First-principles data

Ni₄Au₃ (No. 139), (100)-oriented surface, 6.9 Å film / DFT-PBEsol / workfunction: 4.92 eV
Fe₇Pt₃Ni₂ (No. 10), W_Fe defect (site 4 of 5), 1 in 14 / DFT-PBEsol / lattice constant a: 5.147 Å / b: 3.720 Å / c-axis lattice parameter: 8.146 Å / mean dopant–neighbour distance over the 12 closest atoms: 2.610 Å / change in cell volume per atom: 0.909 %
Mg₈Pd₂Sn₃ (No. 65) / DFT-r2SCAN / lattice constant a: 8.819 Å / b: 13.71 Å / c-axis lattice parameter: 4.784 Å / mass per unit volume: 4.385 g/cm^3 / mean nearest-neighbor separation: 2.784 Å / smallest interatomic separation: 2.721 Å
Sr₇H₁₂Br₂ (No. 174), neutral V_Br defect (23-fold site), 63-atom cell, from the pure elements / DFT-HSE06 (remark: doubtful: a label or description may not fit the structure that was computed) / defect formation enthalpy ΔHf: 4.06 eV
BiTaO4 (P-1), Fe substituting for Ta (site 2 of 2), 25% Fe / DFT-r2SCAN / calculated largest spacing between adjacent energy levels near the Fermi level: 1.015 eV / calculated electronic gap between occupied and empty levels: 1.015 eV; vs experiment: undoped BiTaO4 (P-1): band gap 2.77 eV (powder, UV-visible diffuse reflectance)
K₂NaH₃Cl₆ (No. 12) / TM (remark: doubtful: it includes the strain energy of another functional's geometry) / heat of formation: -1.23 eV atom⁻¹
MgYCu (No. 189), Lu_Y defect, 11.1% Lu / OFR2 / mean density of states in a window of roughly ±0.4 eV centred on EF: 0.834 states/eV per atom
TiOsRuSi (F-43m) / DFT-r2SCAN / lattice constant a: 5.989 Å
CrMn₂Si (No. 123), (110)-oriented surface, 7.9 Å film / WC (remark: doubtful) / mean density of states in a window of roughly ±0.2 eV centred on EF: 0.869 states/eV per atom / electron spin polarization in an energy window around EF: -56.32 % / largest atomic spin magnetic moment: 1.752 μB
Ni₄Au₂CuAg₂ (No. 12) / HISS (remark: doubtful: it includes the strain energy of another functional's geometry) / mixing energy relative to Ni₄Au₂Ag₃ and Ni₄Au₂Cu₃ in the C2/m structure: 11.58 meV atom⁻¹
CsVI₃ (No. 194), neutral Vac_I defect, 30-atom cell, from the pure elements / DFT-PBEsol (remark: not the ground state) / defect formation enthalpy ΔHf: 2.85 eV
ScHf₄Zn₅ (No. 123), W_Sc defect, 1 in 4 / DFT-r2SCAN / lattice constant a: 3.266 Å / c-axis lattice parameter: 16.41 Å / mean dopant–neighbour distance over the 8 closest atoms: 2.763 Å / change in cell volume per atom: -1.561 %
Hf2VPd2Ni2As4 (Pm), Zn substituting for Pd (10-fold site), 1 in 6 / DFT-r2SCAN / mean density of states in a window of roughly ±0.4 eV centred on EF: 0.350 states/eV per atom / electron spin polarization in an energy window around EF: 36.07 % / net spin magnetisation per cell: 5.275 μB / largest atomic spin magnetic moment: 1.930 μB
YSc₂CuAl₃Ge₂ (No. 38), (010)-oriented surface, 11.8 Å film / v2-sregTM / workfunction: 3.52 eV
Al₄InAs₂Sb₃ (No. 8) / evGW0@r2SCAN / calculated bandgap: 1.67 eV
Sc₂CoSiGe (No. 12), (010)-oriented surface, 7.8 Å film / DFT-HSE06 (remark: doubtful: it includes the strain energy of another functional's geometry) / γ_surf: 2.11 J/m²
Zr3GeO8 (I-42m), Mn substituting for Ge, 1 in 4 / DFT-PBEsol / net spin magnetisation per cell: 3 μB / largest atomic spin magnetic moment: 2.381 μB
NiAs-type SnCu (P63/mmc), Al substituting for Sn, 1 in 16 / DFT-PBEsol / energy of substitution: 0.08 eV
In₃AlO₆ (No. 187), (11-20)-oriented surface, 5.1 Å film / DFT-r2SCAN / calculated lowest direct bandgap: 1.575 eV
Sr₂MnGe₂O₇ melilite, neutral Ge_Sr defect, 48-atom cell / DFT-HSE06 / calculated largest spacing between adjacent energy levels near the Fermi level: 3.381 eV / calculated electronic gap between occupied and empty levels: 3.381 eV / net spin magnetisation per cell: 20 μB / largest atomic spin magnetic moment: 4.234 μB; vs experiment: undoped Sr2MnGe2O7 (P-421m): band gap 3.5 eV (powder, diffuse reflectance)
Sc₆SbSe₅ (No. 12), (010)-oriented surface, 11.6 Å film / DFT-r2SCAN / γ_surf: 0.88 J/m²
geikielite (MgTiO₃), (10-11)-oriented surface, 4.2 Å film / DFT-r2SCAN / γ_surf: 1.27 J/m²
LaVO₄ (No. 125) / HISS / calculated bandgap: 4.84 eV; vs experiment: LaVO4 (P21/c): optical gap 3.4 eV (roughly, from a Tauc plot that assumes an indirect gap, at room temperature, by diffuse reflectance, on a polycrystal)
Sc₆Sb₅Se (No. 12), (010)-oriented surface, 18.3 Å film / SOGGA / workfunction: 4.11 eV
CdSbO₂F (No. 11) / r2SCAN+D4 / V/N: 15.4 Å3/atom
PVS₄ (No. 12), sheet, 2 layers / HSE06+D3(BJ) (remark: doubtful) / calculated bandgap: 0.90 eV
CaAg₂Ga (No. 62), (100)-oriented surface, 11.6 Å film / DFT-r2SCAN (remark: doubtful) / mean density of states in a window of roughly ±0.2 eV centred on EF: 0.369 states/eV per atom
Cu₃Sn (No. 194), (10-10)-oriented surface, 9.5 Å film / DFT-HSE06 (remark: doubtful: it includes the strain energy of another functional's geometry) / γ_surf: 0.97 J/m²
Nb₄AsP₃ (No. 8), Sb_As defect (site 1 of 2), 1 in 4 / DFT-HSE06 (remark: doubtful: the average over energy may be far from the value at the Fermi level itself, and can even change the other way) / mean density of states in a window of roughly ±0.4 eV centred on EF: 0.163 states/eV per atom
MgZnGa₂Al₂O₈ (No. 44) / DFT-r2SCAN / lattice constant a: 5.765 Å / b: 5.845 Å / c-axis lattice parameter: 8.233 Å
HfZrS3Te (P2/m), Nb substituting for Hf (4-fold site), 1 in 4 / N12 (remark: doubtful) / net spin magnetisation per cell: 0.240 μB / largest atomic spin magnetic moment: 0.104 μB
La₅Ag₄ (No. 12), (010)-oriented surface, 4.0 Å film / HSE03 / mean density of states in a window of roughly ±0.2 eV centred on EF: 1.194 states/eV per atom